We ran rev-vdW-DF2 on an ultrathin sheet of carbon (two stacked monolayers, same orientation, carbon over hollow sites) and found that its lattice parameter a is 2.465 Å, its mean nearest-neighbour (NN) spacing is 1.423 Å, its vertical height h between the lowest and highest atoms is 3.345 Å and its distance between the centres of the two layers is 3.344 Å.
We ran PBE+D3(BJ) on an ultrathin sheet of gallium(II) sulfide (parallel bilayer, S-on-S stacking) and found that its lattice parameter a is 3.603 Å, its mean nearest-neighbour (NN) spacing is 2.356 Å, its vertical height h between the lowest and highest atoms is 13.02 Å and its distance between the centres of the two layers is 8.350 Å.
When a sheet of WSe2 (two layers, turned 180°, Se over a hollow) is calculated with PBE+D3(BJ), the lattice parameter a is 3.284 Å, the mean nearest-neighbour (NN) spacing is 2.535 Å, the vertical height h between the lowest and highest atoms is 9.867 Å and the distance between the centres of the two layers is 6.497 Å.
We ran PBE+D3(BJ) on an ultrathin sheet of InGaS$_2$ (180°-twisted bilayer, S-on-S stacking) and found that its lattice parameter a is 3.722 Å, its mean nearest-neighbour (NN) spacing is 2.446 Å, its vertical height h between the lowest and highest atoms is 13.54 Å and its distance between the centres of the two layers is 8.587 Å.
When an ultrathin sheet of lead selenide (180°-twisted bilayer, Pb-on-Pb stacking) is calculated with rev-vdW-DF2, the lattice parameter a is 4.066 Å, the mean nearest-neighbour (NN) spacing is 2.824 Å, the vertical height h between the lowest and highest atoms is 5.990 Å and the distance between the centres of the two layers is 4.420 Å.
We ran DFT-PBE on Pb4SSeTe2 in Pm and found that its lattice parameter a is 4.616 Å, its lattice parameter b is 4.491 Å, its c lattice constant is 12.65 Å, its crystallographic density D$_x$ is 7.569 g/cc, its mean nearest-neighbour (NN) spacing is 3.021 Å and its lattice angle β of the conventional cell is 90.34 deg.
We ran PBE+D3(BJ) on an ultrathin sheet of molybdenum diselenide (parallel-stacked bilayer, Se on top of Mo) and found that its lattice parameter a is 3.280 Å, its mean nearest-neighbour (NN) spacing is 2.527 Å, its vertical height h between the lowest and highest atoms is 9.704 Å and its distance between the centres of the two layers is 6.355 Å.
When an ultrathin sheet of InSbSe$_2$Te is calculated with PBE+D3(BJ), the lattice parameter a is 4.057 Å, the mean nearest-neighbour (NN) spacing is 2.844 Å and the vertical height h between the lowest and highest atoms is 6.732 Å.
When an ultrathin sheet of zirconium disulfide (parallel bilayer, S-on-S stacking) is calculated with PBE+D3(BJ), the lattice parameter a is 3.638 Å, the mean nearest-neighbour (NN) spacing is 2.557 Å, the vertical height h between the lowest and highest atoms is 9.190 Å and the distance between the centres of the two layers is 6.271 Å.
When a sheet of InGaTe2 (two layers, turned 180°, Te over In) is calculated with r²SCAN+D3(BJ), the lattice parameter a is 4.182 Å, the mean nearest-neighbour (NN) spacing is 2.684 Å, the vertical height h between the lowest and highest atoms is 14.04 Å and the distance between the centres of the two layers is 8.769 Å.
When an ultrathin sheet of InGaSSe (parallel-stacked bilayer, Se on top of S) is calculated with PBE+D3(BJ), the lattice parameter a is 3.799 Å, the mean nearest-neighbour (NN) spacing is 2.513 Å, the vertical height h between the lowest and highest atoms is 13.77 Å and the distance between the centres of the two layers is 8.720 Å.
We ran DFT-PBEsol on CoNiSi$_2$ in Pmm2, orthorhombic and found that its lattice parameter a is 2.853 Å, its lattice parameter b is 3.304 Å, its c lattice constant is 4.704 Å, its crystallographic density D$_x$ is 6.509 g/cc, its mean nearest-neighbour (NN) spacing is 2.337 Å and its average bond length from Ni to its 6 closest atoms is 2.345 Å.
When a sheet of InTe (two layers, parallel, Te over a hollow) is calculated with r²SCAN+D3(BJ), the lattice parameter a is 4.315 Å, the mean nearest-neighbour (NN) spacing is 2.814 Å, the vertical height h between the lowest and highest atoms is 14.47 Å and the distance between the centres of the two layers is 8.931 Å.
We ran PBE+D3(BJ) on a sheet of WSeTe (two layers, parallel, Te over a hollow) and found that its lattice parameter a is 3.395 Å, its mean nearest-neighbour (NN) spacing is 2.606 Å, its vertical height h between the lowest and highest atoms is 10.14 Å and its distance between the centres of the two layers is 6.627 Å.
When an ultrathin sheet of WSSe (two stacked monolayers, same orientation, selenium over hollow sites) is calculated with PBE+D3(BJ), the lattice parameter a is 3.218 Å, the mean nearest-neighbour (NN) spacing is 2.454 Å, the vertical height h between the lowest and highest atoms is 9.474 Å and the distance between the centres of the two layers is 6.212 Å.
When MgGeO3 in Cm is calculated with DFT-PBEsol, the lattice parameter a is 12.45 Å, the lattice parameter b is 2.977 Å, the c lattice constant is 6.019 Å, the crystallographic density D$_x$ is 4.448 g/cc, the mean nearest-neighbour (NN) spacing is 1.831 Å and the lattice angle β of the conventional cell is 104.0 deg. When MgGeO3 (ilmenite, R-3) is measured, the density is 4.97 g/cm³.
When La$_4$SbBi$_3$ in Pm-3m, cubic is calculated with DFT-PBE, the lattice parameter a is 6.628 Å, the crystallographic density D$_x$ is 7.440 g/cc, the mean nearest-neighbour (NN) spacing is 3.314 Å and the average bond length from La to its 6 closest atoms is 3.314 Å.
We ran DFT-r2SCAN on Pd2GeSi in Pmc21 and found that its lattice parameter a is 3.496 Å, its lattice parameter b is 6.214 Å, its c lattice constant is 5.698 Å, its crystallographic density D$_x$ is 8.411 g/cc, its mean nearest-neighbour (NN) spacing is 2.463 Å and its average bond length from Pd to its 6 closest atoms is 2.549 Å.
We ran PBE+D3(BJ) on an ultrathin sheet of tin disulfide (bilayer, one layer rotated by 180°, S over deeper-lying S) and found that its lattice parameter a is 3.659 Å, its mean nearest-neighbour (NN) spacing is 2.580 Å, its vertical height h between the lowest and highest atoms is 8.820 Å and its distance between the centres of the two layers is 5.857 Å.
When an ultrathin sheet of BiSbSe$_3$ (two stacked monolayers, same orientation, selenium above deeper-lying selenium) is calculated with PBE+D3(BJ), the lattice parameter a is 4.073 Å, the mean nearest-neighbour (NN) spacing is 2.862 Å, the vertical height h between the lowest and highest atoms is 16.42 Å and the distance between the centres of the two layers is 9.474 Å.
We ran PBE+D3(BJ) on a sheet of InPN2 (two layers, parallel, N over N) and found that its lattice parameter a is 2.991 Å, its mean nearest-neighbour (NN) spacing is 1.812 Å, its vertical height h between the lowest and highest atoms is 10.86 Å and its distance between the centres of the two layers is 7.126 Å.
We ran DFT-PBEsol on Sn4S2SeTe in Pm and found that its lattice parameter a is 4.527 Å, its lattice parameter b is 4.115 Å, its c lattice constant is 11.37 Å, its crystallographic density D$_x$ is 5.844 g/cc, its mean nearest-neighbour (NN) spacing is 2.685 Å and its lattice angle β of the conventional cell is 90.53 deg.
We ran rVV10 on an ultrathin sheet of GeBi$_2$SeTe$_3$ (2L, θ = 180°, Se atop Bi) and found that its lattice parameter a is 4.326 Å, its mean nearest-neighbour (NN) spacing is 3.018 Å, its vertical height h between the lowest and highest atoms is 25.58 Å and its distance between the centres of the two layers is 14.21 Å.
We ran PBE+D3(BJ) on an ultrathin sheet of titanium diselenide (two stacked monolayers, same orientation, selenium above deeper-lying selenium) and found that its lattice parameter a is 3.478 Å, its mean nearest-neighbour (NN) spacing is 2.543 Å, its vertical height h between the lowest and highest atoms is 9.069 Å and its distance between the centres of the two layers is 5.933 Å.
When hexagonal antiperovskite Ba$_3$NBi is calculated with DFT-PBE, the lattice parameter a is 7.765 Å, the c lattice constant is 6.800 Å, the crystallographic density D$_x$ is 5.938 g/cc, the mean nearest-neighbour (NN) spacing is 2.952 Å and the average bond length from N to its 6 closest atoms is 2.719 Å. Measurements on it find a = 7.613, c = 6.681 Å (Guinier powder XRD).
We ran PBE+D3(BJ) on an ultrathin sheet of niobium disulfide and found that its lattice parameter a is 3.311 Å, its mean nearest-neighbour (NN) spacing is 2.471 Å and its vertical height h between the lowest and highest atoms is 3.133 Å.
We ran DFT-PBE on Cu$_3$Sn in P6$_3$/mmc, hexagonal and found that its lattice parameter a is 5.604 Å, its c lattice constant is 4.314 Å, its crystallographic density D$_x$ is 8.755 g/cc, its mean nearest-neighbour (NN) spacing is 2.655 Å and its average bond length from Sn to its 12 closest atoms is 2.783 Å. When Cu3Sn (orthorhombic Cu3Ti type, Pmmn) is measured, the density is 8.9 g/cm³.
We ran r²SCAN+D3(BJ) on an ultrathin sheet of cobalt dioxide (180°-twisted bilayer, O-on-O stacking) and found that its lattice parameter a is 2.778 Å, its mean nearest-neighbour (NN) spacing is 1.856 Å, its vertical height h between the lowest and highest atoms is 6.580 Å and its distance between the centres of the two layers is 4.710 Å.
We ran PBE+D3(BJ) on an ultrathin sheet of bismuth telluride (2L, θ = 180°, Te atop Bi) and found that its lattice parameter a is 4.345 Å, its mean nearest-neighbour (NN) spacing is 3.092 Å, its vertical height h between the lowest and highest atoms is 17.92 Å and its distance between the centres of the two layers is 10.35 Å.
We ran DFT-PBE on FeCo$_3$ in Pmm2, orthorhombic and found that its lattice parameter a is 2.498 Å, its lattice parameter b is 4.111 Å, its c lattice constant is 4.319 Å, its crystallographic density D$_x$ is 8.709 g/cc, its mean nearest-neighbour (NN) spacing is 2.486 Å and its average bond length from Fe to its 12 closest atoms is 2.505 Å.
When a sheet of Sb2SeTe2 (two layers, turned 180°, Se over Te) is calculated with PBE+D3(BJ), the lattice parameter a is 4.157 Å, the mean nearest-neighbour (NN) spacing is 2.947 Å, the vertical height h between the lowest and highest atoms is 18.19 Å and the distance between the centres of the two layers is 10.91 Å.
We ran DFT-PBE on CdMgZn2Se4 in P-42m and found that its lattice parameter a is 5.891 Å, its c lattice constant is 5.968 Å, its crystallographic density D$_x$ is 4.678 g/cc, its mean nearest-neighbour (NN) spacing is 2.533 Å and its average bond length from Se to its 4 closest atoms is 2.564 Å.